First-principles data

[DFT (PBE)] rhombohedral ordered Zr0.75Ti0.25N (R-3m, no. 166): a-axis length = 3.199 Å, unit-cell parameter c = 31.20 Å
[DFT (PBE)] tetragonal tungstic oxide (P4/nmm, no. 129), Nb_W center, 12.5% Nb: a-axis length = 5.369 Å, unit-cell parameter c = 4.015 Å, average bond length at the dopant site (5 nearest neighbors) = 1.935 Å, ΔV_atom/V_atom = 1.138 %
[DFT (PBEsol)] tetragonal tin(IV) sulfide (I4_1/amd, no. 141): a-axis length = 7.325 Å, unit-cell parameter c = 10.35 Å
[rev-vdW-DF2] WMoSe2Te2 (P3m1), S substituting for Se (site 1 of 4), 1 in 12: a-axis length = 3.410 Å, unit-cell parameter c = 27.08 Å, average bond length at the dopant site (3 nearest neighbors) = 2.425 Å, ΔV_atom/V_atom = -0.514 %
[DFT (PBEsol)] tetragonal BaAl4 (I4/mmm, no. 139): a-axis length = 4.527 Å, unit-cell parameter c = 11.24 Å, density = 3.534 g/cm3, average nearest-neighbor distance = 2.841 Å, shortest interatomic contact = 2.663 Å [observed: a = 4.539, c = 11.17 Å (tetragonal), density 3.54 g/cm³ (X-ray density)]
[DFT (PBE)] cubic ordered Sn0.25Si0.75C (P-43m, no. 215): a-axis length = 4.551 Å
[DFT (PBE)] rhombohedral magnesium metal (R-3m, no. 166): a-axis length = 3.184 Å, unit-cell parameter c = 23.50 Å, density = 1.761 g/cm3, average nearest-neighbor distance = 3.184 Å, shortest interatomic contact = 3.184 Å [observed: Mg (P63/mmc): density 1.74 g/cm³ (cast)]
[DFT (PBEsol)] α-quartz germanium oxide: a-axis length = 4.980 Å, unit-cell parameter c = 5.717 Å [observed: a = 4.987, c = 5.652 Å (alpha-quartz type, 300 K, diffraction)]
[DFT (r2SCAN)] orthorhombic ordered CdSe0.75Te0.25 (Pmm2, no. 25), Al_Cd center (next to 4 Se), 6.25% Al: a-axis length = 4.426 Å, b-axis lattice constant = 8.821 Å, unit-cell parameter c = 6.191 Å, average bond length at the dopant site (4 nearest neighbors) = 2.441 Å, ΔV_atom/V_atom = -0.579 %
[DFT (PBE)] trigonal CaZn2Sb2 (P-3m1, no. 164), Sr_Ca center, 1 in 6: a-axis length = 4.508 Å, unit-cell parameter c = 7.519 Å, average bond length at the dopant site (6 nearest neighbors) = 3.309 Å, ΔV_atom/V_atom = 1.105 %
[DFT (r2SCAN)] trigonal ordered Ga0.5Al0.5N (P3m1, no. 156): a-axis length = 3.135 Å, unit-cell parameter c = 15.37 Å
[DFT (PBE)] CsCl-type ruthenium monosilicide (Pm-3m, no. 221): a-axis length = 2.936 Å [observed: a = 2.9 Å (α, CsCl type)]
[DFT (PBE)] LiNbO2 (P63/mmc), under +1% of biaxial strain in the (0001) plane: a-axis length = 2.948 Å, unit-cell parameter c = 10.48 Å [observed: unstrained LiNbO2 (hexagonal, P63/mmc): a = 2.906, c = 10.447 Å (X-ray powder diffraction)]
[DFT (PBE)] MgZn4O5 (I-4m2), Cl substituting for O (site 3 of 3), 10% Cl: a-axis length = 3.359 Å, unit-cell parameter c = 23.46 Å, average bond length at the dopant site (4 nearest neighbors) = 2.446 Å, ΔV_atom/V_atom = 7.229 %
[DFT (PBE)] monoclinic In2GaAlN4 (Pm, no. 6), As_N center (site 4 of 4), 1 in 16: a-axis length = 5.530 Å, b-axis lattice constant = 3.405 Å, unit-cell parameter c = 5.954 Å, average bond length at the dopant site (4 nearest neighbors) = 2.434 Å, ΔV_atom/V_atom = 4.334 %
[DFT (PBE)] trigonal Al3PAs2 (P3m1, no. 156): a-axis length = 3.998 Å, unit-cell parameter c = 9.793 Å